formula  symmetry  case  experiment  theory  lowest optical phonon at the zone centre (negative if imaginary) [cm⁻¹]  mean electronic relative permittivity  long-wavelength refractive index (mean over directions)
orthorhombic GeMg2O4  Imma, orthorhombic  at 4 GPa  GeMg2O4 (Fd-3m) at ambient pressure: refractive index 1.769 (powder, at 589 nm, grain immersion in white light)  DFT-r2SCAN  162.5  3.148  1.774